DFT (PBEsol) run on WFe2B4 (Immm, orthorhombic) finished: formation energy from the elements = -0.42 eV atom⁻¹
DFT (PBE) run on NiAg3 (Cmmm) finished: K0 = 109 GPa
DFT (PBEsol) run on ordered W0.75Mo0.25S2 (Imm2, orthorhombic), +1.5% shear strain between [100] and [010] finished: calculated minimum direct band gap = 1.497 eV; vs experiment: W0.75Mo0.25S2 (alloy, P63/mmc): optical gap = 1.9 eV (1 layer, reflectance contrast at room temperature)
DFT (PBEsol) run on BaCl2 (Pnma, orthorhombic), -0.75% biaxial strain in the (100) plane finished: V/N = 28.0 A^3/atom; vs experiment: unstrained BaCl2 (Pnma): volume = 29.24 Å³/atom (diffraction)
DFT (r2SCAN) run on B2 IrAl (remark: doubtful) finished: average DOS within approximately ±0.2 eV of the Fermi level = 0.207 states/eV per atom
PBE+D4 run on CaMg2As2 (P-3m1, trigonal), -0.8% biaxial strain in the (0001) plane (remark: doubtful: the cell isn't fully relaxed) finished: calculated minimum direct band gap = 1.667 eV
DFT (r2SCAN) run on PbCdSeTe (R3m, rhombohedral), -1.6% uniaxial strain along [0001] finished: lattice constant a = 4.351 Å, lattice parameter c = 20.87 Å, crystal density = 7.662 g cm⁻³, mean nearest-neighbor separation = 2.983 Å, shortest center-to-vertex distance in the Se coordination polyhedron = 2.903 Å, longest center-to-vertex distance in the Se coordination polyhedron = 3.090 Å
CHGNet 0.3.0 (machine-learned potential) run on cubic TaN finished: K0 = 295 GPa; vs experiment: TaN (phase not stated): bulk modulus = 288 GPa
HSE06@PBE run on Ga5AlP6 (P3m1, trigonal), +0.5% biaxial strain in the (0001) plane finished: calculated band gap Eg = 2.05 eV
DFT (PBEsol) run on Ru3Ga (Fm-3m, cubic) finished: min. optical phonon freq. at Γ (imag. as negative) = 182.9 cm-1
GFN1-xTB (tight binding) run on CuAu-ordered InGaP2 (P-4m2), -1.5% biaxial strain in the (001) plane finished: V/N = 23.7 A^3/atom
DFT-LDA run on ordered Mg0.5Zn0.5O (Pmc2_1, orthorhombic) finished: isotropic shear modulus μ (Hill approximation) = 40.35 GPa, polycrystalline Young's modulus (Hill) = 110.5 GPa
GFN1-xTB (tight binding) run on Ti4VCN4 (Immm, orthorhombic), -0.5% biaxial strain in the (001) plane finished: strain energy per atom = 0.502 meV/atom, avg. in-plane stress (+ = tension) = -2.226 GPa
LAK run on BaSb2O6 (P-31m, trigonal) finished: V/N = 16.0 A^3/atom; vs experiment: volume = 15.59 Å³/atom (294 K, diffraction)
DFT (PBE) run on Au4C3 (R-3m, rhombohedral) finished: crystal density = 13.09 g cm⁻³, mean nearest-neighbor separation = 2.118 Å, lattice constant a = 3.296 Å, lattice parameter c = 33.34 Å, average distance from the Au site to the atoms in its nearest-neighbour shell = 2.313 Å
DFT (PBEsol) run on Fe2CoPd2Ni (Amm2, orthorhombic), +3% uniaxial strain along [010] finished: average DOS within approximately ±0.2 eV of the Fermi level = 0.841 states/eV per atom, spin polarization around the Fermi energy = -66.40 %, highest spin moment of any atom = 2.994 Bohr magnetons